DFT results

Al2AsP in P-4m2 | LDA | mixing energy relative to AlAs and AlP in the F4̄3m structure 5.505 meV/atom
Sn3S5Se in R3, sheet, 3 layers | PBEsol+D3(BJ) (remark: doubtful) | VBM depth below vacuum 6.6 eV
RhRu in No. 166, (112̄0) surface plane, film 6.7 angstroms in thickness | GGA-PBE | N(E) within ~0.2 eV of E_F 1.593 states/eV per atom
TiZrN₂ in No. 166, oxygen replacing nitrogen (next to 3 Ti and 3 Zr), sublattice concentration 1/16 | LDA | N(E) within ~0.4 eV of E_F 0.362 states/eV per atom
NbVCN in No. 156, neutral hydrogen in an interstitial position, 36-atom simulation cell, -1.5% equibiaxial strain parallel to (0001) | rVV10 | N(E) within ~0.4 eV of E_F 0.447 states/eV per atom
cobalt(II) selenide in No. 194 | r²SCAN | calculated E_g 0.0 eV
Cd₄SeTe₃ in No. 8, (010) surface plane, film 9.2 angstroms in thickness | GGA-PBE | nearest-neighbor distance averaged over all atoms 2.738 angstrom | film thickness measured between the outermost atomic centers 7.551 angstrom | shortest interatomic distance 2.615 angstrom
Zr₃Hf in No. 187, (112̄0) surface plane, film 4.8 angstroms in thickness | GGA-PBEsol | nearest-neighbor distance averaged over all atoms 2.975 angstrom | film thickness measured between the outermost atomic centers 2.998 angstrom | shortest interatomic distance 2.917 angstrom
cubic Na3SbSe4 in I-43m, neutral Se vacancy, 32-atom cell | GGA-PBEsol | largest displacement of a host atom 0.351 angstrom
InAgPdLi in No. 216, (110) surface plane, film 9.0 angstroms in thickness | GGA-PBEsol | nearest-neighbor distance averaged over all atoms 2.703 angstrom | film thickness measured between the outermost atomic centers 7.019 angstrom | shortest interatomic distance 2.674 angstrom
dyscrasite (Ag₃Sb) in No. 25 | LDA | lattice parameter along the a axis 3.121 angstrom | b 4.622 angstrom | lattice parameter c 5.037 angstrom | ρ 10.18 g/cm3 | nearest-neighbor distance averaged over all atoms 2.861 angstrom | average distance between Ag and its 12 nearest neighbours 2.951 angstrom; vs experiment: a = 2.979, b = 4.813, c = 5.215 Å (diffraction, on the paper's own axes), density = 9.712 g/cm³ (dyscrasite, measured on natural mineral)
Fe₃Gd in No. 166 | GGA-PBEsol | net magnetic moment μ 2.9 Bohr magnetons per atom; vs experiment: saturation moment per atom = 0.4025 μB (2 K, SQUID magnetometry)
GeSc₂Te₄ in No. 119, (100) surface plane, film 8.9 angstroms in thickness | HSE03 | calculated E_g 1.0 eV
rock-salt rubidium bromide | r²SCAN | lattice parameter along the a axis 6.928 angstrom; vs experiment: a = 6.85 Å (rock-salt, 298 K)
CaLiP in No. 157, magnesium replacing lithium, sublattice concentration 1/9 | r²SCAN | calculated largest energy gap near the Fermi level 1.811 eV | calculated highest occupied to lowest unoccupied eigenvalue gap 0.000 eV
ZnHgCd₃Te₅ in No. 8 | r²SCAN (remark: doubtful: it includes the strain energy of another functional's geometry) | E_f -0.5 eV atom⁻¹
B2 SiCo, (110) surface plane, film 13.8 angstroms in thickness | GGA-PBEsol (remark: doubtful: it includes the strain energy of another functional's geometry) | E_surf 1.2 J/m^2
alpha-hafnium, (0001) surface plane, film 7.6 angstroms in thickness | GGA-PBE | work function 4.3 eV; vs experiment: Hf (P63/mmc): work function = 3.9 eV (commercially pure, 0.2-3% Zr)
nickel | GGA-PBEsol | lattice parameter along the a axis 3.462 angstrom | ρ 9.394 g/cm3 | nearest-neighbor distance averaged over all atoms 2.448 angstrom | average distance between Ni and its 12 nearest neighbours 2.448 angstrom; vs experiment: a = 3.524 Å (powder, standard reference value, from (222) reflection, X-ray diffraction), density = 8.9 g/cm³ (fibre)
orthorhombic OsB2 in Pmmn, neutral B vacancy, 24-atom cell | r²SCAN | mean outward relaxation of the nearest neighbours around the defect -0.072 angstrom | largest displacement of a host atom 0.090 angstrom
hexagonal LaCl3 in P63/m, (0001) surface, 8.8 Å film | GGA-PBE | E_surf 0.3 J/m^2
hafnium titanate in No. 4, (001) surface plane, film 5.0 angstroms in thickness | GGA-PBEsol | E_surf 2.5 J/m^2
PdNa₂H₄ in No. 139 | GGA-PBEsol | ε_∞ (isotropic average) 3.662 | n_∞ (orientational average) 1.914 | birefringence (n_e − n_o) -0.028
TaKS₃ in No. 160 | AM05 | calculated E_g 0.1 eV